Simulation summary

Calculations on Hf6GeAs2(10-10) [P-62m] (18.7 Å film) with HSE12s yield a density of states within about 0.2 eV of the Fermi level of 0.457 states/eV per atom. Calculations on ZnAgPdCa(11-20) [R3m] (6.6 Å film) with DFT-HSE06 yield a density of states within about 0.2 eV of the Fermi level of 0.333 states/eV per atom. Calculations on a thin (001)-oriented layer of SnGaMn (about 12 Å thick, with In for the outermost Sn) with DFT (LDA) yield a density of states within about 0.2 eV of the Fermi level of 0.860 states/eV per atom, a spin polarisation near the Fermi level of -20.19 % and a largest spin moment on one atom of 2.141 μB. Calculations on a thin (10-10)-oriented layer of NiTi6As2 (about 12 Å thick (on the ordered crystal's own axes), with Hf for the outermost Ti) with DFT-HSE06 yield a density of states within about 0.2 eV of the Fermi level of 0.449 states/eV per atom, a spin polarisation near the Fermi level of -0.79 % and a largest spin moment on one atom of 0.465 μB. With DFT-r2SCAN, we obtain for RhMg2Sr [R3m] a density of states within about 0.2 eV of the Fermi level of 0.455 states/eV per atom and a mean Fermi velocity of 5.353 10⁵ m/s. Calculations on AgAuZr4(101) [P4/mmm] (12.5 Å film) with DFT-HSE06 yield a density of states within about 0.2 eV of the Fermi level of 0.574 states/eV per atom. With DFT-PBEsol, we obtain for Pd2Si(100) [P4/nmm] (5.6 Å film) a density of states within about 0.2 eV of the Fermi level of 0.442 states/eV per atom. Calculations on Fe2V3 [P4/mmm] with DFT-r2SCAN (remark: doubtful) yield a density of states within about 0.2 eV of the Fermi level of 0.876 states/eV per atom, a spin polarisation near the Fermi level of 34.07 % and a largest spin moment on one atom of 1.890 μB. Calculations on VZrHf2N4 [R3m] with v2-sregTM yield a density of states within about 0.2 eV of the Fermi level of 0.476 states/eV per atom. With BEEF-vdW, we obtain for the (100) surface of AuIn8 [I4/mmm] (19.6 Å film) a density of states within about 0.2 eV of the Fermi level of 0.400 states/eV per atom. Calculations on Zr6C3N2(110) [C2/m] (14.1 Å film) with DFT-r2SCAN yield a density of states within about 0.2 eV of the Fermi level of 0.399 states/eV per atom. Calculations on Ti2HfO(100) [Cmmm] (11.4 Å film) with SCAN+rVV10 yield a density of states within about 0.2 eV of the Fermi level of 0.790 states/eV per atom. With rev-vdW-DF2, we obtain for Sc2SbTe(11-20) [R3m] (8.1 Å film) a density of states within about 0.2 eV of the Fermi level of 0.746 states/eV per atom. With HISS, we obtain for the (110) surface of TiMo8 [I4/mmm] (13.3 Å film) (remark: doubtful) a density of states within about 0.2 eV of the Fermi level of 0.470 states/eV per atom. Calculations on Ni2PtRh(110) [P4mm] (5.7 Å film) with DFT-PBEsol yield a density of states within about 0.2 eV of the Fermi level of 1.789 states/eV per atom, a spin polarisation near the Fermi level of -22.17 % and a largest spin moment on one atom of 0.715 μB. Calculations on In2Ti6O(10-10) [P-3m1] (15.2 Å film) with DFT-r2SCAN yield a density of states within about 0.2 eV of the Fermi level of 1.084 states/eV per atom. With DFT-r2SCAN, we obtain for Zn2Ca3Sr2 [C2/m] a density of states within about 0.2 eV of the Fermi level of 1.067 states/eV per atom. With DFT-r2SCAN, we obtain for a thin (0001)-oriented layer of Co4Fe (about 8 Å thick ({111} on the underlying cubic axes), with Ni for the outermost Co) a density of states within about 0.2 eV of the Fermi level of 0.880 states/eV per atom, a spin polarisation near the Fermi level of -61.96 % and a largest spin moment on one atom of 2.893 μB. With DFT-HSE06, we obtain for the (101) surface of Fe5Co3Pd2 [P4/mmm] (10.8 Å film) a density of states within about 0.2 eV of the Fermi level of 0.241 states/eV per atom and a spin polarisation near the Fermi level of -14.17 %. Measurements on CoRh2Sb (I4/mmm) find an ordered moment of 1.95 μB (single crystal, for Co, 25 K, XMCD sum rules). Calculations on CoRh2Sb [I4/mmm] with DFT-HSE06 yield a density of states within about 0.2 eV of the Fermi level of 0.261 states/eV per atom, a spin polarisation near the Fermi level of -5.75 % and a largest spin moment on one atom of 2.298 μB. With vdW-DF, we obtain for Mo2WTa3(101) [P4/mmm] (9.1 Å film) a density of states within about 0.2 eV of the Fermi level of 0.849 states/eV per atom. Calculations on the (110) surface of MgVRu2 [P4/mmm] (4.2 Å film) with r2SCAN+rVV10 yield a density of states within about 0.2 eV of the Fermi level of 1.012 states/eV per atom. With vdW-DF3-opt2, we obtain for a thin (111)-oriented layer of TaH2 (about 10 Å thick, with O for the outermost H) a density of states within about 0.2 eV of the Fermi level of 0.428 states/eV per atom. Calculations on SnNbHf(001) [I4/mmm] (15.2 Å film) with DFT-r2SCAN yield a density of states within about 0.2 eV of the Fermi level of 0.428 states/eV per atom. With DFT-r2SCAN, we obtain for Mo2TaCN2(11-20) [P-6m2] (7.2 Å film) a density of states within about 0.2 eV of the Fermi level of 0.478 states/eV per atom. With DFT-r2SCAN, we obtain for the (100) surface of Sr2CuO2ClI [I4mm] (4.0 Å film) a density of states within about 0.2 eV of the Fermi level of 0.200 states/eV per atom. Calculations on TiHfN2(11-20) [R-3m] (4.6 Å film) with r2SCAN+SOC yield a density of states within about 0.2 eV of the Fermi level of 0.605 states/eV per atom. With DFT-HSE06, we obtain for TiScGe4(010) [Amm2] (9.3 Å film) a density of states within about 0.2 eV of the Fermi level of 0.439 states/eV per atom. With DFT-r2SCAN, we obtain for MoVNb2 [Fm-3m] a density of states within about 0.2 eV of the Fermi level of 1.247 states/eV per atom and a mean Fermi velocity of 5.011 10⁵ m/s. Calculations on Nb2TaHf3C6(010) [C2/m] (4.8 Å film) with HSE12s yield a density of states within about 0.2 eV of the Fermi level of 0.320 states/eV per atom. With vdW-DF, we obtain for RuV2 [Cmcm] a density of states within about 0.2 eV of the Fermi level of 0.727 states/eV per atom. With r2SCAN+SOC, we obtain for the (001) surface of MgRh4Ge6 [I-42m] (4.5 Å film) (remark: doubtful) a density of states within about 0.2 eV of the Fermi level of 0.643 states/eV per atom.